According to DFT-LDA, trigonal GaPSiSe (space group P3m1, #156) has a hole mass (harmonic mean over directions) of 0.312 m_e.
According to PET-MAD-S 1.6+D3(BJ) (machine-learned potential), rhombohedral Mg2PH (space group R-3m, #166) has an elastic constant C44 of 13.49 GPa, a Poisson's ratio (Hill average) of 0.286, a longitudinal speed of sound in a polycrystal of 7.009 km/s, a transverse speed of sound in a polycrystal of 3.837 km/s and an elastic Debye temperature of 468.4 K.
At the PBEsol+DMFT level, Ti2TaB6 (space group P6/mmm) shows a largest lasting moment of a d shell in the paramagnet of 0.071 μB, a largest instantaneous moment of a d shell of 1.554 μB and a mass enhancement of the quasiparticles of 1.067.
According to PET-MAD-S 1.6 (machine-learned potential), rhombohedral PdSnF6 (space group R-3, #148) has a lowest optical phonon at the zone centre (negative if imaginary) of -72.86 cm⁻¹.
According to DFT (r2SCAN), MgZn2S3 (space group P-4m2) (remark: without LO-TO splitting) has a top optical phonon of 413 cm⁻¹.
At the DFT (r2SCAN) level, rhombohedral InAlN2 (space group R-3m, #166) shows a lattice constant a of 3.076 Å, a lattice constant c of 15.29 Å, a density of 6.754 g/cm³, a mean distance to the nearest neighbour of 2.140 Å, a shortest distance from N to its first shell of neighbours of 2.091 Å and a longest distance from N to its first shell of neighbours of 2.289 Å.
According to HISS, orthorhombic SrGa2Se2Te2 (space group Cccm, #66) has a lowest optical phonon at the zone centre (negative if imaginary) of 36.25 cm⁻¹.
At the DFT-LDA level, tetragonal KNa2BN2 (space group I4/mmm, #139) shows a volume of 14.4 Å³ per atom.
According to PBEsol on HSE06 bands with spin–orbit coupling, wurtzite BeSe (+3% biaxial strain parallel to (11-20)) (remark: doubtful) has an electron mobility at 300 K (mean over directions) of 201.0 cm²/(V s), an electron mobility at 300 K (in the strained plane, on average) of 243.8 cm²/(V s) and an electron mobility at 300 K (normal to the strained plane) of 115.3 cm²/(V s).
According to r2SCAN+SOC, orthorhombic Ta6MoRh (space group Cmmm, #65) has a volume of 17.0 Å³ per atom.
At the hybrid DFT (HSE06) level, tetragonal YZrNb2Ge2 (space group P4mm, #99) shows a calculated band gap of 0.00 eV.
At the GLLB-SC level, Ga2AlN3 (space group P3m1) (-1.5% uniaxial strain along [0001]) shows a calculated band gap of 3.95 eV. Experiment gives Ga2AlN3 (alloy, P63mc) a band gap of 4.09 eV (film, photoluminescence peak).